Calculated properties

When Th₃Os₂Ir₂Si₄ [Immm] is calculated with r2SCAN, the shear modulus is 63.1 GPa and the Young modulus is 169 GPa.
When SnTa₃S₆ [P6₃/mcm] is calculated with r2SCAN, the shear modulus is 47 GPa and the Young modulus is 115 GPa.
When Sr2CoCrO8 [P-1] is calculated with r2SCAN, the cell volume per atom is 14.2 Å³ per atom.
We ran r2SCAN on the (0001) surface of LuAgS2 [R-3m] (remark: may be polar) and found that its E_surf is 1.10 J/m².
We ran PBEsol on K₄GaNbN₄ [Pban] and found that its bulk modulus K is 49 GPa.
When SiS2 [P21/c] is calculated with r2SCAN+D4, the bulk modulus K is 17 GPa.
We ran r2SCAN on Ru₃IrGaGe₃(0001) [R3] and found that its E_surf is 1.93 J/m².
We ran r2SCAN on Ti3Ta22Hg5 [P4] and found that its ΔHf is 0.02 eV/atom.
We ran r2SCAN on Rh₅Ge₃(0001) [R3̄m] and found that its r2SCAN E_ads(CH₄, molecular) is -0.11 eV.
We ran r2SCAN+U on NiIn₃V₄O₁₆ [C2/m] (remark: the magnetic order is undecided) and found that its net magnetization is 0.04 Bohr magnetons per atom.
When La₃As₂Cl₂ [R3̄m] is calculated with r2SCAN+D4, the bulk modulus K is 30 GPa.
When LiMgPtAl [F4̄3m] is calculated with r2SCAN, the cell volume per atom is 14.9 Å³ per atom.
We ran an estimate of Ce³⁺'s light (PBEsol ΔSCF and a learned potential's force constants) on Rb₂NaGdH₆ [Fm3̄m] (remark: in a strongly distorted host) and found that its estimated ΔE_Stokes(Ce³⁺) is 0.40 eV and its est. emission FWHM per band (Ce³⁺ doublet, 300 K) is 373 meV.
When Sr3WN4 [P-421c] is calculated with r2SCAN+rVV10, the net magnetization is 0.00 Bohr magnetons per atom.
We ran r2SCAN on WMo2Ni3Pd3 [Pmmn] and found that its ΔHf is -0.02 eV/atom.
We ran r2SCAN+D4 on 3R-WS2 [R3m] and found that its bulk modulus K is 57 GPa. When WS2 (P63/mmc) is measured, the bulk modulus is 61 GPa.
When Pd₃Be₁₆Zn₅H [R3m] (treated as non-magnetic) is calculated with r2SCAN, the calculated E_gap is 0.00 eV.
When Ba₄Al₆O₁₃ [I4̄3m] is calculated with PBEsol, the cell volume per atom is 17.4 Å³ per atom.
When Bi25BO40 [P23] is calculated with r2SCAN, the ΔHf is -1.29 eV/atom.
We ran r2SCAN on Zr₂Se₃S₃ [Pm] and found that its ΔHf is -1.34 eV/atom.
We ran r2SCAN on Na2Se2O5 [P21/m] and found that its theoretical density is 3.45 g/cc, its energy relative to the most stable decomposition products is -36 meV per atom and its energy of cohesion is 3.70 eV/atom.
We ran r2SCAN on SrGaThTaN3 [Cmcm] and found that its net magnetization is 0.00 Bohr magnetons per atom.
When Sn7H [P-3m1] is calculated with r2SCAN+rVV10, the theoretical density is 5.46 g/cc, the energy relative to the most stable decomposition products is 56 meV per atom and the energy of cohesion is 3.27 eV/atom.
We ran r2SCAN on BeGaSiN₃ [Cc] and found that its calculated E_gap is 4.88 eV.
When LaMn₃Fe₄O₁₂ [Im3̄] is calculated with r2SCAN+U, the shear modulus is 101 GPa and the Young modulus is 260 GPa.
We ran r2SCAN on Mn₃Ga₂Al [Cmmm] and found that its net magnetization is 0.00 Bohr magnetons per atom.
When the (101̄) surface of Ca₂(C₂)(CN₂) [C2/m] is calculated with PBEsol, the ionisation energy is 5.13 eV.
We ran HSE06 on kesterite Cu₂BeSnSe₄ and found that its calculated direct band gap is 1.30 eV, its calculated band gap including spin-orbit coupling is 1.23 eV, its theoretical density is 5.45 g/cc and its energy relative to the most stable decomposition products is -3 meV per atom.
When YIr₃ [Pbcm] is calculated with r2SCAN, the cell volume per atom is 17.5 Å³ per atom.
When NiRh₃ [Cmcm] is calculated with r2SCAN, the bulk modulus K is 246 GPa.
When CsRbSc₂O₄(001) [P4mm] is calculated with r2SCAN+rVV10, the E_surf is 0.25 J/m².
We ran PBEsol on Hf3C2Sb2 [P-3m1] and found that its calculated E_gap is 0.00 eV.